First-principles data

According to LDA, the (010) surface of MoPt2-type VPt2 [Immm] (7.6 Å film) (remark: doubtful: it includes the strain energy of another functional's geometry) has a surface energy γ of 3.19 J m⁻².
According to PBE, the point defect Mg<sub>In</sub> in Ag<sub>6</sub>InSn [Pmm2] (on 1 of 4 sublattice sites) has a density of states within about 0.4 eV of the Fermi energy of 0.301 states/eV per atom.
According to LDA, the (110) face of hafnium titanate (HfTiO<sub>4</sub>) [Pmc2<sub>1</sub>] (slab thickness = 10.7 Å) has an IP of 7.71 eV.
At the LDA level, the Li<sub>2</sub>Bi<sub>2</sub>Se<sub>3</sub>S(100) surface [Imm2] (slab thickness = 14.0 Å) shows a theoretical E<sub>g</sub> of 0.66 eV.
According to LDA (VWN), MoHfS4 [P-6m2] has a density of states within about 0.4 eV of the Fermi energy of 0.169 states/eV per atom.
At the PBEsol level, a neutral Ga vacancy (site 2 of 3) in Ga3Al3PSb5 [P3m1] (36-atom cell) (remark: doubtful) shows a total spin magnetic moment of the cell of 0.000 Bohr magnetons and a largest on-site spin moment of 0.000 Bohr magnetons.
According to PBEsol, WNi [P4/mmm] has a heat of formation of 0.05 eV atom⁻¹.
According to LDA, the InAlPSb(11-20) surface [R3m] (slab thickness = 4.2 Å) has an IP of 5.54 eV.
According to PBE, the Ti<sub>3</sub>S<sub>4</sub>(0001) surface [P6<sub>3</sub>/m] (slab thickness = 6.7 Å) has a density of states within about 0.2 eV of the Fermi energy of 0.797 states/eV per atom.
According to PBEsol, Li2RuSb2 [Cmcm] has a density of states within about 0.4 eV of the Fermi energy of 0.493 states/eV per atom.
When TiSi (Pnma) is measured, the formation enthalpy is -39.2 kcal/mol (298 K). At the PET-OMat-S (machine-learned potential) level, titanium monosilicide (TiSi) [Cmmm] shows a heat of formation of -0.54 eV atom⁻¹.
According to r2SCAN, an isolated sheet of platinum ditelluride (PtTe<sub>2</sub>) has an EA of 4.07 eV.
At the PBE level, the (110) surface of Hf2MnCo [P4/mmm] (6.6 Å film) (remark: doubtful: it includes the strain energy of another functional's geometry) shows a surface energy γ of 2.27 J m⁻².
According to vdW-DF, the B2 CoFe(110) surface [Pm-3m] (slab thickness = 7.9 Å) has an E<sub>vac</sub> − E<sub>F</sub> of 4.44 eV.
According to PBE, the PbSbO<sub>2</sub>Br(100) surface [I4mm] (slab thickness = 3.9 Å) has a surface energy γ of 0.23 J m⁻².
At the PBEsol level, Pt<sub>2</sub>Ni<sub>3</sub> [C2/m] shows a cell volume per atom of 12.4 Å^3/atom.
Experiment gives SiC (phase not stated) a work function of 3.5 eV (effective Richardson value, thermionic emission). At the r2SCAN+D3(BJ) level, the (10-10) face of silicon carbide (SiC) [P6<sub>3</sub>/mmc] (slab thickness = 12.4 Å) shows an E<sub>vac</sub> − E<sub>F</sub> of 6.08 eV.
At the PBE level, CaPbZrHfO<sub>6</sub> [R3m] (remark: doubtful: the cell and its end members may not have kept one structure) shows a ΔH<sub>mix</sub> relative to Pb<sub>2</sub>ZrHfO<sub>6</sub> (R3m) and Ca<sub>2</sub>ZrHfO<sub>6</sub> (R3m) of 2.535 meV per atom.
At the PBEsol level, the Li<sub>2</sub>AgSn(110) surface [F-43m] (slab thickness = 7.0 Å) shows a density of states within about 0.2 eV of the Fermi energy of 0.444 states/eV per atom.
As measured, GeSe (Pnma) has a smallest direct gap of 1.15 eV (single crystal, room-temperature absorption). According to r2SCAN, alpha-germanium monoselenide [Pnma] has a theoretical minimum direct energy gap of 1.113 eV.
According to PBEsol, the TiTaAl<sub>4</sub>(010) surface [Amm2] (slab thickness = 3.9 Å) (remark: doubtful: it includes the strain energy of another functional's geometry) has a surface energy γ of 2.11 J m⁻².
According to PBEsol, a thin (10-10)-oriented layer of ScCuSi (slab thickness of about 11 Å, indexed in the ordered cell, Sc atoms nearest the surface replaced with Li) has an E<sub>vac</sub> − E<sub>F</sub> of 3.82 eV.
According to LDA, Sb substituting for Si in Si4GeC3 [P-43m] (1 in 16) has a density of states within about 0.4 eV of the Fermi energy of 0.052 states/eV per atom.
According to MACE-MPA-0 (machine-learned potential), barium orthoplumbate (Ba<sub>2</sub>PbO<sub>4</sub>) [Pbam] has a heat of formation of -2.07 eV atom⁻¹.